At the MACE-MPA-0 (machine-learned potential) level, the silver indium selenide AgInSe2 (Ama2) (remark: without LO-TO splitting) shows a maximum zone-center phonon frequency (no LO-TO splitting) of 216 cm⁻¹. Measurements on AgInSe2 (I-42d) find a highest zone-centre phonon of 219 cm⁻¹ (single crystal, polarised far-infrared reflectivity at room temperature).